Formula; Symmetry; System; Functional; Result; experimental value
alpha-caesium chloride; Pm-3m; geometry optimized at the r²SCAN+rVV10 level; G0W0@r2SCAN, plus r2SCAN's shift by spin-orbit coupling; calculated least direct gap 8.34 eV; band gap 8.3 eV (CsCl type, mostly low-temperature values)
osmium tetraoxide; C2/c; -; r2SCAN; "lattice constant a 9.423 Å; lattice constant b 4.479 Å; lattice constant c 8.571 Å"; -
BaGd2ZnO5; Pnma; -; LDA; static dielectric constant 21.7; static permittivity 17.2 (ceramic, at 9.8 GHz)
Cd12Ge17B8O58; P-4; -; PBE; "lattice constant a 15.157 Å; lattice constant c 4.774 Å"; a = 14.928, c = 4.697 Å (293 K, diffraction)
orthorhombic perovskite scandium orthoaluminate; -; -; RPBE; calculated least direct gap 4.73 eV; -
tetragonal CsPb2Br5; -; -; PBE; calculated least direct gap 3.17 eV; -
Rh2TiSn; I4/mmm; -; RPBE; "lattice constant a 4.179 Å; lattice constant c 7.415 Å"; -
RbSc(SeO3)2; P63mc; -; r2SCAN; lattice constant c 12.270 Å; a = 5.593, c = 12.233 Å (298 K, diffraction)
chalcopyrite zinc tin diphosphide; -; -; r2SCAN, at 300 K with vibrations; volume 22.8 Å³/atom; -
LB4; I41cd; -; r2SCANh; "isotropic shear modulus 46.4 GPa; isotropic Young's modulus 102 GPa; isotropic Poisson's ratio 0.0946; elastic constant C11 134 GPa; elastic constant C12 -1.7 GPa; elastic constant C13 25.0 GPa"; C11 127.6 GPa (single crystal, 298 K, plate resonance), C12 3.57 GPa (tetragonal (4mm), single crystal), C13 31.9 GPa
A15 trichromium silicide; -; -; r2SCANh; formation energy -0.04 eV/atom; formation enthalpy -141.5 kJ/mol (298 K)
LaOs2; P63/mmc; -; r2SCAN0; "lattice constant a 5.269 Å; lattice constant c 9.446 Å"; a = 5.419, c = 9.083 Å (MgZn2 type (C14))
zinc-blende InSb; F-43m; -; r2SCAN+D4; formation energy -0.23 eV/atom; formation enthalpy -30.5 kJ/mol, or -0.158 eV/atom (zincblende, 300 K)
disodium metasilicate; Cmc21; -; optB88-vdW; formation energy -2.54 eV/atom; formation enthalpy -1526 kJ/mol (298 K)
Na2SrGeS4; R3c; -; r2SCAN; calculated band gap 3.16 eV; band gap 3.8 eV (powder, optical absorption edge)
RTA (RTA); -; -; HSE06+D3; "lattice constant a 13.144 Å; lattice constant b 6.633 Å; lattice constant c 10.650 Å"; a = 13.26, b = 6.677, c = 10.766 Å (295 K, diffraction, on the paper's own axes)